Computed values

Crystal, Symmetry, System, Theory, Volume [Å³/atom], experimental value
RuIr, P4/mmm, 1 + 1 superlattice, MACE-MPA-0 (machine-learned potential), 14.2, -
L12 NbCo₃, Pm3̄m, -, SevenNet-l3i5 (machine-learned potential), 12.2, -
Al1 Ir2 Mg1 Y2, Pmma, superlattice period 2 + 2, GGA-PBE, 19.2, -
ordered GeS₀.₅Te₀.₂₅Se₀.₂₅, Pm, superlattice period 1 + 1, rVV10, 25.1, -
diamond cubic Si, Fd3̄m, -, LAK, 20.4, volume 20.02 Å³/atom (diffraction)
Ge2 Si2 Ta1 Zr1, C2, superlattice period 1 + 1, GGA-PBE, 16.4, -
half-Heusler LuPtBi, F4̄3m, -, GGA-PBE, 24.7, -
Hf1 Re1 V1, Imma, -, GGA-PBEsol, 16.2, -
ordered Hf₀.₅Zr₀.₅SnS₃Se, P3m1, superlattice period 1 + 1, SevenNet-l3i5+D3(BJ) (machine-learned potential), 22.9, -
TaC, P-62m, -, r²SCAN, 12.2, TaC (Fm-3m): volume 11.04 Å³/atom (diffraction)
ordered Pb₂CSi₀.₅Ge₀.₅, Pm, superlattice period 1 + 1, WC, 25.1, -
AlB2-type TaB₂, P6/mmm, -, GGA-PBEsol, 9.1, volume 8.98 Å³/atom (diffraction)
Nb1 Re1 W1, Cmme, superlattice period 2 + 2, GGA-PBEsol, 15.8, -
ordered Cd₀.₅Zn₀.₅S, P3m1, -, GGA-PBEsol, 21.8, -
Co1 Pt1, P4/nmm, superlattice period 2 + 2, EAM (force field), 12.9, Co1 Pt1 (P4/mmm): volume 13.34 Å³/atom (diffraction)
C1 Hf1 N1 Zr1, P3m1, -, GGA-PBE, 12.4, -
CsNaAu2, P4/mmm, -, r²SCAN, 29.3, -
ordered Ga₀.₇₅Al₀.₂₅As, Amm2, -, GGA-PBEsol, 22.7, -
ordered Mg₀.₂₅Cd₀.₂₅Zn₀.₅O, P4/mmm, superlattice period 2 + 2, SevenNet-l3i5 (machine-learned potential), 11.1, -
ordered Cd₀.₂₅Mg₀.₂₅Zn₀.₅Se₀.₅S₀.₅, P3m1, superlattice period 4 + 4, GGA-PBEsol, 23.0, -
Ag1 Cu1 S4 Ta2, P3m1, superlattice period 1 + 1, vdW-DF-cx, 16.9, -
Mg2SeS, P4/nmm, 4 + 4 superlattice, r²SCAN, 19.0, -
tetragonal BaO₂, -, -, GGA-PBE, 17.0, volume 16.33 Å³/atom (diffraction)
Nb1 S2 Te2 W1, R3m, superlattice period 1 + 1, PBE+D3(BJ), 20.9, -
Ge1 N2 O1 Si1, Cm, superlattice period 2 + 2, GGA-PBE, 13.1, -
O4 Sn1 Ti1, P4̄2₁m, superlattice period 4 + 4, rigid-ion Morse (force field), 11.2, -
Co1 Ge2 Ni1 Si2, R3̄m, superlattice period 4 + 4, DFT-LDA, 13.3, -
Fe2 Mn1 Ni1, Pmmm, -, GGA-PBE, 11.8, -
Ni1 Si1 V6, P4̄m2, superlattice period 2 + 2, MACE-MPA-0 (machine-learned potential), 12.6, -
CdHgZn2S2Se2, P3m1, 2 + 2 superlattice, PET-OMAD-S (machine-learned potential), 23.6, -
Cu3 Ir2 Ni3, P2/m, superlattice period 1 + 1, PET-OMat-S (machine-learned potential), 12.4, -
WMoSe2S2, P-6m2, 2 + 2 superlattice, rVV10, 19.9, -